Computed values

HSE06@PBE gives the (100) surface of HfSnO4 in Cmmm (6.8 Å film) a calculated band gap of 3.43 eV.
DFT-PBE predicts that the (0001) facet of hcp titanium (11.5 Å thick layer) has a density of states within about 0.2 eV of the Fermi level of 1.539 states/eV per atom.
DFT-PBEsol predicts that the (110) facet of Ni2FeMn in #47 (8.0 Å thick layer) (remark: not the ground state) has a calculated band gap of 0.00 eV.
DFT-PBEsol predicts that substitutional manganese on the zinc site (site 4 of 4) in Zn2CdO3 in #8 (doped with 25% manganese) (remark: doubtful: the moment doesn't fit the electron count, so bands are partly filled on this k-mesh) has a net spin moment of the cell of 4.796 μB and a largest spin moment on one atom of 3.665 μB.
DFT-r2SCAN predicts that a neutral missing tin atom (next to 4 Sn) in Sn2GeSi in #156 (32-atom supercell) has a mean outward shift of the defect site's first shell of neighbours of -0.491 Å and a largest shift of a host atom of 0.546 Å.
DFT-PBEsol gives the (11-20) facet of VGaC2 in #186 (8.2 Å thick layer) a calculated smallest direct gap of 0.536 eV.
DFT (LDA) predicts that a neutral missing titanium atom (4-fold site) in a sheet of Ti2N2FBr (supercell size: 24 atoms, reference: pure elements) (remark: doubtful: it includes the strain energy of another functional's geometry) has a formation energy of 10.28 eV.
revPBE+D3(BJ) predicts that substitutional tin on the arsenic site in Al6AsP2Sb3 in #8 (1-in-4 replacement) (remark: doubtful: it includes the strain energy of another functional's geometry) has a substitution energy of 1.44 eV.
DFT-PBE gives a neutral Pd vacancy in FePd in R-3m (32-atom cell) a density of states within about 0.4 eV of the Fermi level of 1.014 states/eV per atom, a spin polarisation near the Fermi level of -65.16 %, a net spin moment of the cell of 50.64 μB and a largest spin moment on one atom of 2.943 μB.
DFT-PBE gives the (0001) facet of CoTiO3 (cobalt metatitanate) in #148 (4.7 Å thick layer) a surface energy of 0.59 J/m2.
DFT-PBE predicts that substitutional gold on the palladium site in CoPdSi4 in #123 (1-in-4 replacement) has a density of states within about 0.4 eV of the Fermi level of 0.234 states/eV per atom.
DFT-PBEsol predicts that substitutional tellurium on the arsenic site (site 1 of 4) in In5PAs4 in #8 (1-in-12 replacement) has a lattice constant a of 7.515 Å, a lattice constant b of 4.340 Å, a lattice constant c of 17.57 Å, a mean distance from the doped site to its 4 nearest neighbours of 2.882 Å and a change in volume per atom of 2.362 %.
PET-OMat-S (machine-learned potential) predicts that Ge2Si in #12 has a formation energy of 0.01 eV/atom.
DFT-PBEsol predicts that the (010) facet of NbTaO5 in #11 (5.7 Å thick layer) has a mean distance to the nearest neighbour of 1.874 Å, a distance between the film's outermost nuclei of 5.162 Å and a shortest distance between two atoms of 1.811 Å.
DFT-PBEsol predicts that the (001) facet of B31 nickel monosilicide (5.5 Å thick layer) has a surface energy of 2.06 J/m2.
PBEsol+D3 predicts that the (11-20) surface of MgCd4Se5 in R3m (8.7 Å film) has an ionization potential of 5.82 eV.
HSE06@PBE gives the (101) facet of Bi2O2Se (bismuth oxyselenide) in #139 (11.2 Å thick layer) a calculated smallest direct gap of 2.216 eV.
DFT-PBEsol gives the (100) facet of Ni2GeSi in #4 (9.3 Å thick layer) (remark: doubtful: it includes the strain energy of another functional's geometry) a surface energy of 0.89 J/m2.
DFT-PBEsol gives a neutral manganese-on-sulfur antisite in FeMn2SSe2 in #156 (24-atom supercell) a mean outward shift of the defect site's first shell of neighbours of -0.060 Å and a largest shift of a host atom of 0.507 Å.
DFT-r2SCAN predicts that the (10-10) facet of Al2S3 (aluminium sulphide) in #167 (7.0 Å thick layer) has a surface energy of 0.45 J/m2.
DFT-PBEsol gives the (010) facet of Zn3Be3S4Se2 in #8 (5.6 Å thick layer) (remark: doubtful: it includes the strain energy of another functional's geometry) a surface energy of 0.71 J/m2.
DFT-PBEsol predicts that the (11-20) facet of hexagonal delafossite copper scandium oxide (8.0 Å thick layer) has a surface energy of 1.12 J/m2.
SCAN predicts that a 2D sheet of rhombohedral tungsten(IV) sulfide (1 ML) has an ionization potential of 5.93 eV. As measured, WS2 (R3m) has an ionisation energy of 5.74 eV (film, 1 layer).
DFT-PBEsol gives Na3PN2O6 in #44 (remark: doubtful) a hole mass (harmonic mean over directions) of 7.639 m_e.
MACE-MPA-0 (machine-learned potential) gives a neutral missing tantalum atom in L12 Co3Ta in #221 (supercell of 32 atoms, under cobalt-rich conditions) a formation energy of 3.10 eV.
DFT-r2SCAN predicts that Al2ZrO5 in Cmcm has a formation energy of -3.43 eV/atom.
DFT-PBEsol predicts that AlGaInBSb4 in #8 has a calculated band gap of 0.00 eV.
DFT-r2SCAN gives Ta3NbC4 in Pm-3m a formation energy of -0.73 eV/atom.
HSE06@PBE predicts that the (11-20) facet of LiNaCl2 in #166 (5.6 Å thick layer) has an electron affinity of 1.58 eV.
DFT-PBEsol predicts that substitutional arsenic on the phosphorus site in InPd5P in #123 (doped with 16.7% arsenic) has a density of states within about 0.4 eV of the Fermi level of 0.204 states/eV per atom.
DFT-PBE predicts that a neutral missing lanthanum atom (site 1 of 2) in WHfLa2O8 in #7 (24-atom supercell) has a mean outward shift of the defect site's first shell of neighbours of 0.223 Å and a largest shift of a host atom of 0.457 Å.
TPSS gives a neutral missing tantalum atom in FeTaSb in #119 ((001) biaxial strain ε = -0.5% (indexed on the ordered crystal's axes), 24 atoms per cell) (remark: doubtful: the moment doesn't fit the electron count, so bands are partly filled on this k-mesh) a calculated widest gap near the Fermi level of 0.309 eV and a calculated gap between filled and empty levels of 0.000 eV. Experimentally, undoped FeTaSb (F-43m) has a band gap of 0.53 eV (room-temperature FTIR reflectance).